{"formula": "Ru4Co5", "sg": "I4/mmm", "xc": "GGA-PBEsol", "ρ [g/cm³]": 11.18, "mean nearest-neighbor separation [angstrom]": 2.501, "a-axis lattice constant [angstrom]": 7.588, "lattice constant c [angstrom]": 3.607, "mean nearest-neighbour (NN) distance of cobalt for a coordination number of 12 [angstrom]": 2.527}
{"formula": "Ag4Ta3NbO12", "sg": "Im-3m", "xc": "HSE06 hybrid DFT", "ρ [g/cm³]": 8.446, "mean nearest-neighbor separation [angstrom]": 2.141, "a-axis lattice constant [angstrom]": 7.911, "mean nearest-neighbour (NN) distance of tantalum for a coordination number of 6 [angstrom]": 1.979, "mean nearest-neighbour (NN) distance of niobium for a coordination number of 6 [angstrom]": 1.975}
{"formula": "Zr2Rh12AlGa", "sg": "I4/mmm", "xc": "r2SCAN meta-GGA", "ρ [g/cm³]": 10.82, "mean nearest-neighbor separation [angstrom]": 2.688, "a-axis lattice constant [angstrom]": 7.763, "lattice constant c [angstrom]": 7.710, "mean nearest-neighbour (NN) distance of gallium for a coordination number of 12 [angstrom]": 2.710, "mean nearest-neighbour (NN) distance of aluminum for a coordination number of 12 [angstrom]": 2.704}
{"formula": "Ti2GaSnGe2", "sg": "P1", "xc": "r2SCAN meta-GGA", "ρ [g/cm³]": 6.901, "mean nearest-neighbor separation [angstrom]": 2.667, "a-axis lattice constant [angstrom]": 5.337, "b lattice parameter [angstrom]": 5.342, "lattice constant c [angstrom]": 7.489, "mean nearest-neighbour (NN) distance of germanium for a coordination number of 12 [angstrom]": 2.946}
{"formula": "Rb3Na6Sb2AsO12", "sg": "I222", "xc": "r2SCAN meta-GGA", "ρ [g/cm³]": 3.791, "mean nearest-neighbor separation [angstrom]": 2.076, "a-axis lattice constant [angstrom]": 5.888, "b lattice parameter [angstrom]": 7.620, "lattice constant c [angstrom]": 17.67, "mean nearest-neighbour (NN) distance of antimony for a coordination number of 4 [angstrom]": 1.891}
{"formula": "Na4Al2Sc2Te5Se3", "sg": "Cm", "xc": "HSE06 hybrid DFT", "ρ [g/cm³]": 4.432, "mean nearest-neighbor separation [angstrom]": 2.808, "a-axis lattice constant [angstrom]": 14.12, "b lattice parameter [angstrom]": 8.041, "lattice constant c [angstrom]": 8.656, "lattice angle β of the conventional cell [°]": 122.1}
{"formula": "Ta2Nb2Ir5", "sg": "Immm", "xc": "r2SCAN meta-GGA", "ρ [g/cm³]": 17.59, "mean nearest-neighbor separation [angstrom]": 2.691, "mean nearest-neighbour (NN) distance of tantalum for a coordination number of 12 [angstrom]": 2.863, "mean nearest-neighbour (NN) distance of niobium for a coordination number of 12 [angstrom]": 2.872}
{"formula": "Zr3Ni4Si4", "sg": "Immm", "xc": "r2SCAN meta-GGA", "ρ [g/cm³]": 6.618, "mean nearest-neighbor separation [angstrom]": 2.461, "a-axis lattice constant [angstrom]": 3.856, "b lattice parameter [angstrom]": 6.366, "lattice constant c [angstrom]": 12.69, "mean nearest-neighbour (NN) distance of silicon for a coordination number of 6 [angstrom]": 2.466}
{"formula": "Rb2TeCl4I2", "sg": "I4/m", "xc": "r2SCAN meta-GGA", "ρ [g/cm³]": 3.528, "mean nearest-neighbor separation [angstrom]": 2.839, "a-axis lattice constant [angstrom]": 7.725, "lattice constant c [angstrom]": 10.95, "mean shortest distance from Cl to any other atom [angstrom]": 2.556}
{"formula": "TiAu2", "sg": "P4/nmm", "xc": "r2SCAN meta-GGA", "ρ [g/cm³]": 14.25, "mean nearest-neighbor separation [angstrom]": 2.774, "mean nearest-neighbour (NN) distance of gold for a coordination number of 12 [angstrom]": 2.957}
{"formula": "BaEuCu2Ga4", "sg": "Amm2", "xc": "GGA-PBEsol", "ρ [g/cm³]": 7.006, "mean nearest-neighbor separation [angstrom]": 2.656, "a-axis lattice constant [angstrom]": 7.004, "b lattice parameter [angstrom]": 4.049, "lattice constant c [angstrom]": 11.62, "mean nearest-neighbour (NN) distance of barium for a coordination number of 19 [angstrom]": 3.572}
{"formula": "Ge6Se5S", "sg": "Imm2", "xc": "r²SCAN+rVV10", "ρ [g/cm³]": 5.085, "mean nearest-neighbor separation [angstrom]": 2.499, "a-axis lattice constant [angstrom]": 7.468, "b lattice parameter [angstrom]": 9.116, "lattice constant c [angstrom]": 8.277, "mean nearest-neighbour (NN) distance of sulfur for a coordination number of 3 [angstrom]": 2.500}
{"formula": "Ti2MoCo2IrSi3", "sg": "Pm", "xc": "r2SCAN meta-GGA", "ρ [g/cm³]": 8.183, "mean nearest-neighbor separation [angstrom]": 2.394, "a-axis lattice constant [angstrom]": 6.038, "b lattice parameter [angstrom]": 3.688, "lattice constant c [angstrom]": 6.098, "lattice angle β of the conventional cell [°]": 118.9}
{"formula": "CaPt2Au4", "sg": "I4/mmm", "xc": "r2SCAN meta-GGA", "ρ [g/cm³]": 15.58, "mean nearest-neighbor separation [angstrom]": 2.789, "a-axis lattice constant [angstrom]": 6.896, "lattice constant c [angstrom]": 5.461, "mean nearest-neighbour (NN) distance of platinum for a coordination number of 10 [angstrom]": 2.812}
{"formula": "Ga4Se3S2", "sg": "C2/m", "xc": "r2SCAN meta-GGA", "ρ [g/cm³]": 5.278, "mean nearest-neighbor separation [angstrom]": 2.510, "a-axis lattice constant [angstrom]": 12.53, "b lattice parameter [angstrom]": 3.690, "lattice constant c [angstrom]": 9.173, "lattice angle β of the conventional cell [°]": 120.6}
{"formula": "Y3LaO6", "sg": "R-3", "xc": "r2SCAN meta-GGA", "ρ [g/cm³]": 5.261, "mean nearest-neighbor separation [angstrom]": 2.247, "a-axis lattice constant [angstrom]": 9.717, "lattice constant c [angstrom]": 11.62, "mean nearest-neighbour (NN) distance of lanthanum for a coordination number of 6 [angstrom]": 2.379}
{"formula": "Cd4Mg3ZnS2Te6", "sg": "Cm", "xc": "r2SCAN meta-GGA", "ρ [g/cm³]": 4.747, "mean nearest-neighbor separation [angstrom]": 2.671, "a-axis lattice constant [angstrom]": 30.11, "b lattice parameter [angstrom]": 4.431, "lattice constant c [angstrom]": 7.689, "lattice angle β of the conventional cell [°]": 104.8}
{"formula": "θ-Al2O3", "sg": "C2/m", "measured": "density 3.69 g/cm³ (θ), a = 11.795, b = 2.91, c = 5.621 Å (powder, diffraction structure refinement, on the paper's own axes)", "xc": "r2SCAN meta-GGA", "ρ [g/cm³]": 3.621, "mean nearest-neighbor separation [angstrom]": 1.785, "a-axis lattice constant [angstrom]": 11.80, "b lattice parameter [angstrom]": 2.909, "lattice constant c [angstrom]": 5.619, "lattice angle β of the conventional cell [°]": 104.1}
{"formula": "Nb2Co5Ir", "sg": "I4/mmm", "xc": "r2SCAN meta-GGA", "ρ [g/cm³]": 11.32, "mean nearest-neighbor separation [angstrom]": 2.589, "a-axis lattice constant [angstrom]": 5.201, "lattice constant c [angstrom]": 7.292, "mean nearest-neighbour (NN) distance of iridium for a coordination number of 12 [angstrom]": 2.593, "mean nearest-neighbour (NN) distance of cobalt for a coordination number of 12 [angstrom]": 2.593}
{"formula": "Pd3AgO6", "sg": "Cmmm", "xc": "r2SCAN meta-GGA", "ρ [g/cm³]": 7.571, "mean nearest-neighbor separation [angstrom]": 2.018, "a-axis lattice constant [angstrom]": 7.260, "b lattice parameter [angstrom]": 10.22, "lattice constant c [angstrom]": 3.093, "mean nearest-neighbour (NN) distance of palladium for a coordination number of 4 [angstrom]": 1.997}
{"formula": "La2Pd2ZnSn", "sg": "Pmc21", "xc": "r2SCAN meta-GGA", "ρ [g/cm³]": 8.073, "mean nearest-neighbor separation [angstrom]": 2.804, "a-axis lattice constant [angstrom]": 4.621, "b lattice parameter [angstrom]": 8.060, "lattice constant c [angstrom]": 7.453, "mean nearest-neighbour (NN) distance of zinc for a coordination number of 4 [angstrom]": 2.768}
{"formula": "Ag4Sb3AsSe4", "sg": "Pm", "xc": "r2SCAN meta-GGA", "ρ [g/cm³]": 5.765, "mean nearest-neighbor separation [angstrom]": 2.558, "a-axis lattice constant [angstrom]": 6.302, "b lattice parameter [angstrom]": 4.274, "lattice constant c [angstrom]": 12.70, "lattice angle β of the conventional cell [°]": 90.26}
{"formula": "RuCo3NiAg3", "sg": "P1", "xc": "GGA-PBEsol", "ρ [g/cm³]": 10.38, "mean nearest-neighbor separation [angstrom]": 2.473, "a-axis lattice constant [angstrom]": 4.843, "b lattice parameter [angstrom]": 5.232, "lattice constant c [angstrom]": 8.958, "mean nearest-neighbour (NN) distance of cobalt for a coordination number of 12 [angstrom]": 2.565}
{"formula": "Ba2Cu3AgO4", "sg": "C2/m", "xc": "r2SCAN meta-GGA", "ρ [g/cm³]": 6.218, "mean nearest-neighbor separation [angstrom]": 2.003, "a-axis lattice constant [angstrom]": 11.59, "b lattice parameter [angstrom]": 5.676, "lattice constant c [angstrom]": 5.860, "lattice angle β of the conventional cell [°]": 118.0}
{"formula": "Hf3NbPt4Ge4", "sg": "Pm", "xc": "r2SCAN meta-GGA", "ρ [g/cm³]": 14.22, "mean nearest-neighbor separation [angstrom]": 2.571, "a-axis lattice constant [angstrom]": 6.566, "b lattice parameter [angstrom]": 3.961, "lattice constant c [angstrom]": 7.632, "lattice angle β of the conventional cell [°]": 90.21}
{"formula": "Hf4Zr2CO2", "sg": "C2/m", "xc": "r2SCAN meta-GGA", "ρ [g/cm³]": 10.99, "mean nearest-neighbor separation [angstrom]": 2.260, "a-axis lattice constant [angstrom]": 5.598, "b lattice parameter [angstrom]": 9.800, "lattice constant c [angstrom]": 5.179, "lattice angle β of the conventional cell [°]": 90.41}
{"formula": "Zr3SnSi", "sg": "Cmmm", "xc": "r2SCAN meta-GGA", "ρ [g/cm³]": 6.724, "mean nearest-neighbor separation [angstrom]": 2.769, "a-axis lattice constant [angstrom]": 10.51, "b lattice parameter [angstrom]": 10.54, "lattice constant c [angstrom]": 3.748, "mean nearest-neighbour (NN) distance of tin for a coordination number of 9 [angstrom]": 2.963}
{"formula": "BaSbAsP", "sg": "C2", "xc": "r2SCAN meta-GGA", "ρ [g/cm³]": 5.187, "mean nearest-neighbor separation [angstrom]": 2.626, "a-axis lattice constant [angstrom]": 10.24, "b lattice parameter [angstrom]": 7.939, "lattice constant c [angstrom]": 6.238, "lattice angle β of the conventional cell [°]": 112.9}
{"formula": "SbVO4", "sg": "I41/a", "measured": "SbVO4 (P42/mnm): density 5980 kg/m³", "xc": "HSE06 hybrid DFT", "ρ [g/cm³]": 5.457, "mean nearest-neighbor separation [angstrom]": 1.823, "a-axis lattice constant [angstrom]": 5.039, "lattice constant c [angstrom]": 11.35, "mean nearest-neighbour (NN) distance of antimony for a coordination number of 8 [angstrom]": 2.392}
{"formula": "Cs4CrSe3S", "sg": "Cm", "xc": "HSE06 hybrid DFT", "ρ [g/cm³]": 3.870, "mean nearest-neighbor separation [angstrom]": 2.857, "a-axis lattice constant [angstrom]": 10.16, "b lattice parameter [angstrom]": 10.24, "lattice constant c [angstrom]": 8.564, "lattice angle β of the conventional cell [°]": 124.9}
{"formula": "Pt10In5Ga", "sg": "P2/m", "xc": "r2SCAN meta-GGA", "ρ [g/cm³]": 16.24, "mean nearest-neighbor separation [angstrom]": 2.714, "a-axis lattice constant [angstrom]": 5.690, "b lattice parameter [angstrom]": 4.126, "lattice constant c [angstrom]": 11.30, "lattice angle β of the conventional cell [°]": 91.51}
{"formula": "Zr3TaW8", "sg": "P3m1", "xc": "r2SCAN meta-GGA", "ρ [g/cm³]": 14.63, "mean nearest-neighbor separation [angstrom]": 2.805, "a-axis lattice constant [angstrom]": 5.388, "lattice constant c [angstrom]": 8.693, "mean nearest-neighbour (NN) distance of tantalum for a coordination number of 16 [angstrom]": 3.168, "mean nearest-neighbour (NN) distance of zirconium for a coordination number of 16 [angstrom]": 3.182}